Computed values

Formula & Space group & System & Theory & Remark & Result & observed \\
\hline
orthorhombic Nb$_{2}$VSn(010) surface & #40 & slab thickness = 11.0 Å & PET-OMat-S (machine-learned potential) & - & surface energy 1.92 J/m2 & - \\
YAlO3 & R3 & - & DFT (PBE) & - & calculated widest gap near the Fermi level 4.240 eV; calculated gap between filled and empty levels 4.240 eV & - \\
hexagonal HfMoN$_{2}$ & #187 & - & revPBE & doubtful: it includes the strain energy of another functional's geometry & energy of formation -0.91 eV/atom & - \\
CaBGeP & - & film with its surfaces parallel to the (100) planes, around 8 Å in thickness, indices relative to the ordered structure's axes, outermost Ge exchanged for Pb & DFT (PBEsol) & - & work function 3.65 eV & - \\
orthorhombic Li$_{2}$GeO$_{3}$(100) surface & #36 & slab thickness = 14.5 Å & MACE-MPA-0 (machine-learned potential) & - & surface energy 0.61 J/m2 & - \\
SnPtS4 & C2/m & sheet, 1 layer & r2SCAN+D3(BJ) & - & cleavage energy 0.32 J/m2 & - \\
trigonal SnO$_{2}$(0001) surface & #154 & slab thickness = 8.3 Å & hybrid DFT (HSE06) & - & ionization energy 8.56 eV & SnO2 (rutile, P42/mnm): ionisation energy 8.5 eV \\
C40 NbSi$_{2}$ & #180 & - & BLYP & doubtful: it includes the strain energy of another functional's geometry & energy of formation -0.20 eV/atom & formation enthalpy -0.4636 eV/atom \\
hcp Cu & - & neutral H in an interstitial position, supercell size: 36 atoms, reference: pure elements & DFT (PBE) & doubtful & defect formation energy 0.47 eV & - \\
α-quartz BeF$_{2}$(0001) surface & #152 & slab thickness = 10.4 Å & DFT (PBEsol) & - & electron affinity 2.66 eV & - \\
PbBi2Te4 & R3m & - & rev-vdW-DF2 & - & volume 34.9 Å³/atom & - \\
CrMnSe2 & P-3m1 & (10-10) surface, 13.2 Å film & PET-OMat-S (machine-learned potential) & not the ground state & surface energy 0.41 J/m2 & - \\